Computed values

compound & symmetry & case & theory & remark & result & experimental value \\
\hline
Cd2 S4 Se1 Zn3 & Cm & phosphorus-for-sulfur substitution (P_S) (site 4 of 4), on 1 of 12 sublattice sites & PBE+D3(BJ) & - & theoretical widest gap near the Fermi level 1.022 eV; theoretical gap between filled and empty levels 0.000 eV & - \\
GeSb2Te4 & R3m & Se substituting for Te (next to 3 Sb), 1 in 16 & HSE & - & theoretical widest gap near the Fermi level 0.309 eV; theoretical gap between filled and empty levels 0.309 eV & - \\
Ba1 F4 Sn1 & - & sheet & HSE06@PBE & - & theoretical widest gap near the Fermi level 5.009 eV; theoretical gap between filled and empty levels 5.009 eV & - \\
NaFeO2 & P41212 & - & GGA-PBEsol & - & theoretical widest gap near the Fermi level 1.402 eV; theoretical gap between filled and empty levels 1.402 eV & - \\
Si & - & - & HSE & - & theoretical widest gap near the Fermi level 1.212 eV; theoretical gap between filled and empty levels 1.212 eV & band gap 1.14 eV (diamond, 298 K) \\
SiO2 & C2 & Al substituting for Si (site 2 of 3), 1 in 8 & GGA-PBE & - & theoretical widest gap near the Fermi level 5.460 eV; theoretical gap between filled and empty levels 0.000 eV & undoped SiO2 (quartz, P3121): band gap 9.0 eV (approximate) \\
Ge1 N8 Si3 Zn4 & P1 & - & PBEsol+D3(BJ) & - & theoretical widest gap near the Fermi level 3.329 eV; theoretical gap between filled and empty levels 3.329 eV & - \\
Ba2 Bi1 Cl2 O4 Sb1 & Amm2 & neutral barium monovacancy (V_Ba) (site 1 of 2), cell size N_atoms = 30 & r²SCAN & - & theoretical widest gap near the Fermi level 1.741 eV; theoretical gap between filled and empty levels 1.741 eV & - \\
Hf2 O8 Ti1 Zr1 & P4̄2m & - & r²SCAN+D3(BJ)-ATM & - & theoretical widest gap near the Fermi level 3.905 eV; theoretical gap between filled and empty levels 3.905 eV & - \\
Hg1 S1 & P6₃mc & - & PBE0 & - & theoretical widest gap near the Fermi level 1.131 eV; theoretical gap between filled and empty levels 1.131 eV & Hg1 S1 (α (cinnabar, hexagonal), P3121): band gap 2.0 eV \\
ScIn3O6 & R3 & Ga substituting for In (site 1 of 3), 1 in 9 & HSEsol & - & theoretical widest gap near the Fermi level 3.441 eV; theoretical gap between filled and empty levels 3.441 eV & - \\
Al4 Ga3 P7 & R3m & lead-for-gallium substitution (Pb_Ga) (site 3 of 3), on 1 of 9 sublattice sites & HSE & - & theoretical widest gap near the Fermi level 1.135 eV; theoretical gap between filled and empty levels 0.109 eV; largest spin moment on one atom 0.106 μB & - \\
B1 RbH & - & neutral hydrogen monovacancy (V_H), cell size N_atoms = 32 & HSE06@PBE & - & theoretical widest gap near the Fermi level 2.612 eV; theoretical gap between filled and empty levels 0.953 eV; net spin moment of the cell 1 μB; largest spin moment on one atom 0.015 μB & undoped RbH (Fm-3m): optical gap 4.91 eV (at an unstated temperature, by optical transmission) \\
Al1 Ga1 O4 Zn1 & Imma & silver-for-zinc substitution (Ag_Zn), on 1 of 4 sublattice sites & GGA-PBEsol & doubtful & theoretical widest gap near the Fermi level 1.946 eV & - \\
I1 Li1 O1 Pb1 & C2/m & - & HSE06@PBE & - & theoretical widest gap near the Fermi level 3.260 eV; theoretical gap between filled and empty levels 3.260 eV & - \\
4H-ZnS & - & - & HSE06@PBE & - & theoretical widest gap near the Fermi level 3.443 eV; theoretical gap between filled and empty levels 3.443 eV & band gap 3.85 eV (4H) \\